How well do first-principles methods describe BPS4 (I222)?

Density
- calculated, r2SCAN+D3(BJ): 2.183 g/cm³
- calculated, optB86b-vdW: 2.19 g/cm³
- calculated, r2SCAN+rVV10: 2.17 g/cm³
- calculated, r2SCANh: 1.97 g/cm³
- calculated, DFT-r2SCAN: 1.98 g/cm³
- calculated, rev-vdW-DF2: 2.18 g/cm³
- calculated, HSE06+D3: 2.25 g/cm³
- calculated, PBE+D3(BJ): 2.225 g/cm³
- calculated, r2SCAN+D4: 2.14 g/cm³
- expt.: 2.12 g/cm³ (α, orthorhombic, calculated from measured lattice parameters, X-ray)
- expt.: 1.98 g/cm³ (α, orthorhombic, experimental, not X-ray)

Volume
- calculated, rev-vdW-DF2: 21.54 Å³/atom
- calculated, HSE06+D3: 20.94 Å³/atom
- calculated, PBE+D3(BJ): 21.15 Å³/atom
- calculated, PBEsol+D3: 20.21 Å³/atom
- calculated, r2SCAN+D3(BJ): 21.55 Å³/atom
- calculated, r2SCAN+rVV10: 21.7 Å³/atom
- calculated, r2SCAN+D4: 21.95 Å³/atom
- calculated, the RPA on the volume (on r2SCAN's orbitals): 21.73 Å³/atom
- calculated, vdW-DF-C09: 20.68 Å³/atom
- calculated, PET-OMat-S+D3(BJ) (machine-learned potential): 21.3 Å³/atom
- calculated, DFT-r2SCAN: 23.77 Å³/atom
- calculated, optB86b-vdW: 21.52 Å³/atom
- calculated, r2SCANh: 23.87 Å³/atom
- expt.: 22.15 Å³/atom (diffraction)